G0W0 from r2SCAN predicts that double perovskite strontium nickel tungstate (I4/m) (start: r²SCAN) has a r2SCAN+G0W0 band gap of 3.76 eV, a smallest direct QP gap between same-spin bands from single-shot GW on r2SCAN of 3.84 eV, an exchange splitting of the conduction band minimum from G0W0 on top of r2SCAN of 0.00 eV and a VBM spin splitting from G0W0 with an r2SCAN starting point of 0.00 eV. Measurements on it find a band gap of 3.3 eV (powder, UV-vis diffuse reflectance).
G0W0 from r2SCAN predicts that orthorhombic SnVO4 (tin vanadium oxide) (Cmmm) (start: r²SCAN) has a r2SCAN+G0W0 band gap of 1.46 eV, a smallest direct QP gap between same-spin bands from single-shot GW on r2SCAN of 1.57 eV, an exchange splitting of the conduction band minimum from G0W0 on top of r2SCAN of 0.64 eV and a VBM spin splitting from G0W0 with an r2SCAN starting point of 1.58 eV.
G0W0 from r2SCAN gives SrV2O5 (Pmmn) (start: r²SCAN) a r2SCAN+G0W0 band gap of 2.55 eV, a smallest direct QP gap between same-spin bands from single-shot GW on r2SCAN of 2.60 eV, an exchange splitting of the conduction band minimum from G0W0 on top of r2SCAN of 0.00 eV and a VBM spin splitting from G0W0 with an r2SCAN starting point of 0.00 eV.
G0W0 from r2SCAN gives monoclinic LiNi3AlO5 (lithium nickel aluminum oxide) (C2/m) (start: r²SCAN) a r2SCAN+G0W0 band gap of 4.12 eV, a smallest direct QP gap between same-spin bands from single-shot GW on r2SCAN of 4.29 eV, an exchange splitting of the conduction band minimum from G0W0 on top of r2SCAN of 0.00 eV and a VBM spin splitting from G0W0 with an r2SCAN starting point of 0.00 eV.
G0W0 from r2SCAN gives cubic cobalt aluminum oxide (Fd-3m) (start: r²SCAN) a r2SCAN+G0W0 band gap of 5.03 eV, a smallest direct QP gap between same-spin bands from single-shot GW on r2SCAN of 5.19 eV, an exchange splitting of the conduction band minimum from G0W0 on top of r2SCAN of 0.00 eV and a VBM spin splitting from G0W0 with an r2SCAN starting point of 0.00 eV. Experiment gives CoAl2O4 (Fd-3m) a band gap of 3.9 eV (powder, nanostructure, diffuse reflectance).
G0W0 from r2SCAN predicts that Mg2AlCr3S8 (R-3m) (start: r²SCAN) has a r2SCAN+G0W0 band gap of 2.89 eV, a smallest direct QP gap between same-spin bands from single-shot GW on r2SCAN of 2.96 eV, an exchange splitting of the conduction band minimum from G0W0 on top of r2SCAN of 0.00 eV and a VBM spin splitting from G0W0 with an r2SCAN starting point of 0.00 eV.
G0W0 from r2SCAN predicts that monoclinic Mg4VO5 (magnesium vanadium oxide) (C2/m) (start: r²SCAN) has a r2SCAN+G0W0 band gap of 3.48 eV, a smallest direct QP gap between same-spin bands from single-shot GW on r2SCAN of 3.61 eV, an exchange splitting of the conduction band minimum from G0W0 on top of r2SCAN of 0.00 eV and a VBM spin splitting from G0W0 with an r2SCAN starting point of 0.00 eV.
G0W0 from r2SCAN predicts that monoclinic nickel(II) tungstate (P2/c) (start: r²SCAN) has a r2SCAN+G0W0 band gap of 3.48 eV, a smallest direct QP gap between same-spin bands from single-shot GW on r2SCAN of 3.55 eV, an exchange splitting of the conduction band minimum from G0W0 on top of r2SCAN of 0.00 eV and a VBM spin splitting from G0W0 with an r2SCAN starting point of 0.00 eV. Experimentally, it has a band gap of 2.97 eV (wolframite).